Calculated properties

We ran r2SCAN+rVV10 on Cs2SbBr5Cl (I4mm, #107) and found that its mean atomic volume is 34.1 A^3/atom.

When Hf6RhSn2 (P-62m, #189) is calculated with r²SCAN, the mean atomic volume is 21.1 A^3/atom.

When TaCo2B2 (P21/m, #11) is calculated with r²SCAN, the mean atomic volume is 9.6 A^3/atom.

When palladseite (Pd17Se15) is calculated with r²SCAN, the mean atomic volume is 19.1 A^3/atom. In experiments on Pd17Se15 (Pm-3m), the volume is 18.64 Å³/atom (diffraction).